Simulation summary

revPBE+D3(BJ) gives thortveitite-type In2Ge2O7 (C2/m) (at 7.5 GPa) a V/N of 12.6 Å3/atom. Measurements on In2Ge2O7 (C2/m) at ambient pressure find a volume of 12.54 Å³/atom (diffraction).